DFT results

r2SCANh run on C15 ZrFe₂ finished: volume per atom = 15 Å^3/atom; vs expt.: volume 14.83 Å³/atom (diffraction)
PBE run on Heusler Rh₂CuSn [#225] finished: volume per atom = 15 Å^3/atom; vs expt.: volume 14.51 Å³/atom (diffraction)
r2SCAN+rVV10 run on triclinic CuWO₄ finished: calculated Eg^dir = 1.18 eV
optB86b-vdW run on β-YF₃ finished: calculated VBM–CBM gap = 7.9 eV
vdW-DF3-opt2 run on α-CuInSe₂ finished: bulk elastic modulus = 58 GPa; vs expt.: bulk modulus 62 GPa (chalcopyrite)
r2SCAN+D4 run on tetragonal URu₂Si₂ [#139] finished: ΔEf = -0.8 eV per atom
optB86b-vdW run on CdSc₂S₄ thiospinel finished: unit-cell parameter a = 10.736 Å; vs expt.: a = 10.726 Å (experimental value from ICSD)
r2SCAN+D3 run on AlB2-type HfB₂ finished: single-crystal elastic constant C33 = 470 GPa, single-crystal elastic constant C44 = 279 GPa, single-crystal elastic constant C66 = 285 GPa
r2SCANh run on tetragonal RbH₂PO₄ [#122] finished: unit-cell parameter a = 7.551 Å, c = 7.258 Å; vs expt.: a = 7.622, c = 7.315 Å (tetragonal (paraelectric, phase III), 298 K)
r2SCAN run on apatite Ca₅(PO₄)₃F finished: single-crystal elastic constant C44 = 36.2 GPa, single-crystal elastic constant C66 = 52.1 GPa; vs expt.: C44 42.8 GPa (by ultrasound, on a single crystal), C66 49.5 GPa (fluorapatite, sonic velocity)
MS2 run on paraelectric SbSI finished: single-crystal elastic constant C33 = 13.2 GPa, single-crystal elastic constant C44 = 14.8 GPa, single-crystal elastic constant C66 = 9.1 GPa
RPBE run on UAl3 [Pm-3m] finished: volume per atom = 20 Å^3/atom; vs expt.: volume 19.23 Å³/atom (diffraction)
r2SCAN0 run on layered perovskite Sr₂Nb₂O₇ [#36] finished: ε_inf = 3.89
vdW-DF-cx run on 3R-CuGaO₂ finished: unit-cell parameter a = 2.978 Å, c = 17.216 Å; vs expt.: a = 2.98, c = 17.1 Å (delafossite)
RPBE run on RbPSe6 [Pca21] (remark: it relaxed far from the starting structure) finished: unit-cell parameter a = 12.937 Å, b-axis length = 8.156 Å, c = 13.095 Å; vs expt.: a = 11.776, b = 6.858, c = 11.46 Å (293 K, diffraction, on the paper's own axes)
vdW-DF-cx run on K3Ta2AsS11 [Cc] finished: unit-cell parameter a = 14.274 Å, b-axis length = 12.407 Å, c = 9.409 Å, lattice angle β = 99.78 deg
optB86b-vdW run on monoclinic Tl₂BiP₂S₇ [#15] finished: calculated VBM–CBM gap = 1.9 eV
LDA run on monoclinic BaNd₂Ti₃O₁₀ [#11] (remark: it relaxed far from the starting structure) finished: unit-cell parameter a = 7.598 Å, b-axis length = 7.509 Å, c = 14.162 Å, lattice angle β = 97.53 deg
HSE06 run on tetragonal MnSn₂ [#140] finished: ΔEf = 0.0 eV per atom; vs expt.: formation enthalpy -27.4 kJ/mol (tetragonal, 298 K)
r2SCAN0 run on C15 CaAl₂ [#227] finished: ΔEf = -0.3 eV per atom; vs expt.: formation enthalpy -100 kJ/mol
r2SCAN+rVV10 run on rhombohedral CoCO₃ [#167] finished: ΔEf = -1.4 eV per atom; vs expt.: formation enthalpy -172.39 kcal/mol, or -1.4951 eV/atom (298 K)
HSEsol run on layered LiCoO2 [R-3m] finished: isotropic shear modulus = 110 GPa, aggregate Young's modulus = 273 GPa, isotropic Poisson ratio ν = 0.243, single-crystal elastic constant C11 = 440 GPa, single-crystal elastic constant C12 = 117 GPa, single-crystal elastic constant C13 = 71.5 GPa; vs expt.: shear modulus 80 GPa (pulse-echo ultrasound), Young's modulus 198 GPa (pulse-echo ultrasound), Poisson's ratio 0.24 (pulse-echo ultrasound)
rev-vdW-DF2 run on rock-salt AgF [#225] finished: volume per atom = 15 Å^3/atom; vs expt.: volume 14.89 Å³/atom (diffraction)
r2SCAN+D4 run on cubic Eu₃S₄ [#220] finished: volume per atom = 22 Å^3/atom; vs expt.: volume 20.52 Å³/atom (diffraction)